{"formula": "MoPt2-type VPt2", "sg": "Immm", "xc": "DFT-r2SCAN", "formation energy from the elements [eV per atom]": -0.62, "experiment": "formation enthalpy -111.6 kJ/mol (direct synthesis calorimetry at 1473 K)"}
{"formula": "tetragonal rhodium molybdenum oxide Rh2MoO6", "sg": "P42/mnm", "xc": "DFT-r2SCAN", "formation energy from the elements [eV per atom]": -1.43}
{"formula": "tetragonal manganese nickel antimonide MnNi12Sb3", "sg": "P4/mmm", "xc": "DFT-PBEsol", "formation energy from the elements [eV per atom]": -0.15}
{"formula": "epsilon-Ti2N", "sg": "P42/mnm", "xc": "DFT-r2SCAN", "formation energy from the elements [eV per atom]": -1.46, "experiment": "formation enthalpy -397.4 kJ/mol (handbook value quoted as experimental)"}
{"formula": "hexagonal intermetallic Tm10In3Bi3", "sg": "P-62m", "xc": "DFT-r2SCAN", "formation energy from the elements [eV per atom]": -0.68}
{"formula": "triclinic lead bismuth vanadium oxide PbBiVO5", "sg": "P-1", "xc": "DFT-r2SCAN", "formation energy from the elements [eV per atom]": -1.95}
{"formula": "Er11Co4Al9", "sg": "Cmmm", "xc": "DFT-r2SCAN", "formation energy from the elements [eV per atom]": -0.42}
{"formula": "orthorhombic intermetallic Rh7Ir5", "sg": "Cmmm", "xc": "DFT-r2SCAN", "formation energy from the elements [eV per atom]": -0.02}
{"formula": "rhombohedral hafnium titanium carbide HfTiC2", "sg": "R-3m", "xc": "DFT-r2SCAN", "formation energy from the elements [eV per atom]": -0.99}
{"formula": "orthorhombic AlOF", "sg": "Pmmn", "xc": "DFT-r2SCAN", "formation energy from the elements [eV per atom]": -3.49}
{"formula": "tetragonal intermetallic MnGa2", "sg": "P4/mmm", "xc": "DFT-r2SCAN", "formation energy from the elements [eV per atom]": -0.16}
{"formula": "tetragonal ZrCuSiAs", "sg": "P4/nmm", "xc": "DFT-r2SCAN", "formation energy from the elements [eV per atom]": -0.68}
{"formula": "orthorhombic Ca2Ga2Se2S3", "sg": "Pbca", "xc": "DFT-r2SCAN", "formation energy from the elements [eV per atom]": -1.41}
{"formula": "cubic scandium indium oxide Sc3InO", "sg": "Pm-3m", "xc": "DFT-r2SCAN", "formation energy from the elements [eV per atom]": -1.61}
{"formula": "Sc2TeO6", "sg": "P321", "xc": "DFT-r2SCAN", "formation energy from the elements [eV per atom]": -2.70}
{"formula": "double perovskite Sr2YSbO6", "xc": "DFT-r2SCAN", "formation energy from the elements [eV per atom]": -2.94}
{"formula": "rhombohedral Sb2Se3", "xc": "r2SCAN+rVV10", "formation energy from the elements [eV per atom]": -0.27, "experiment": "Sb2Se3 (Pnma): formation enthalpy -0.26678 eV/atom (298.15 K)"}
{"formula": "HfSnO4", "sg": "Cmmm", "xc": "DFT-r2SCAN", "formation energy from the elements [eV per atom]": -2.81}
{"formula": "rock-salt ZrN", "xc": "DFT-PBEsol", "formation energy from the elements [eV per atom]": -1.93, "experiment": "formation enthalpy -1.894 eV/atom (B1)"}
{"formula": "cubic tin germanide SnGe7", "sg": "P-43m", "xc": "DFT-r2SCAN", "formation energy from the elements [eV per atom]": 0.04}
{"formula": "antiperovskite Er3AlC", "xc": "DFT-r2SCAN", "formation energy from the elements [eV per atom]": -0.57}
{"formula": "Sc3Hf5N8", "sg": "R-3m", "xc": "DFT-r2SCAN", "formation energy from the elements [eV per atom]": -2.06}
{"formula": "monoclinic copper scandium selenide CuScSe2", "sg": "C2/m", "xc": "DFT-r2SCAN", "formation energy from the elements [eV per atom]": -1.29}
{"formula": "orthorhombic hafnium tantalum boride HfTaB2", "sg": "Amm2", "xc": "DFT-r2SCAN", "formation energy from the elements [eV per atom]": -0.83}
{"formula": "Be2Si2AsP3", "sg": "C2", "xc": "DFT-r2SCAN", "formation energy from the elements [eV per atom]": -0.41}
{"formula": "monoclinic AgIn(SeO4)2", "sg": "C2/m", "xc": "DFT-r2SCAN", "formation energy from the elements [eV per atom]": -0.88}
{"formula": "zinc-blende GeSi", "sg": "F-43m", "xc": "DFT-r2SCAN", "formation energy from the elements [eV per atom]": 0.01}
{"formula": "tetragonal thallium lanthanum fluoride TlLaF4", "sg": "P4/mmm", "xc": "DFT-r2SCAN", "formation energy from the elements [eV per atom]": -3.59}
{"formula": "tetragonal intermetallic TiZn", "sg": "P4/mmm", "xc": "DFT-r2SCAN", "formation energy from the elements [eV per atom]": -0.26}
{"formula": "cubic intermetallic Li2AuSn", "sg": "F-43m", "xc": "DFT-r2SCAN", "formation energy from the elements [eV per atom]": -0.55}
{"formula": "orthorhombic CdIn2GeN4", "sg": "Pmn21", "xc": "DFT-r2SCAN", "formation energy from the elements [eV per atom]": -0.11}
{"formula": "rhombohedral sodium cadmium fluoride Na2Cd3F8", "sg": "R-3m", "xc": "DFT-r2SCAN", "formation energy from the elements [eV per atom]": -2.57}